Simulation summary

compound; symmetry; system; expt.; functional; VBM depth below vacuum [eV]
Cs2SnI6; Fm-3m; (111) surface, 6.7 Å film; Cs2SnI6 (Fm-3m): ionisation energy 5.94 eV (powder, 300 K, UPS); PBEsol; 5.69